{"compound": "Na2TiF6", "space_group": "P-31m", "method": "DFT-PBEsol", "volume [Å³ per atom]": 13.0, "experimental value": "Na2TiF6 (P-3m1): volume = 13.93 Å³/atom (diffraction)"}
{"compound": "LaPdIrGe2", "space_group": "I-4m2, no. 119", "system": "at the lattice parameters of LaCoIrGe2", "method": "DFT-PBEsol", "resistivity times mean free path, ρλ (along c) [10⁻¹⁶ Ω m²]": 14.03}